Computed values

Sb2Ga2Al3As7 [R3m] was studied in DFT-LDA, where its volume equals 24.9 Å³ per atom. Within DFT-LDA, B1 OSr (+1.5% uniaxial strain parallel to [001]) is found to have a volume of 16.4 Å³ per atom. Experiment gives unstrained OSr (Fm-3m) a volume of 17.19 Å³/atom (298 K, diffraction). Within HSE06 hybrid DFT, Be2SiGeP3Sb [P1] is found to have a volume of 18.7 Å³ per atom. the cesium potassium indium chloride CsK2InCl6 [R3, rhombohedral] was studied in r2SCAN meta-GGA, where its volume equals 34.6 Å³ per atom.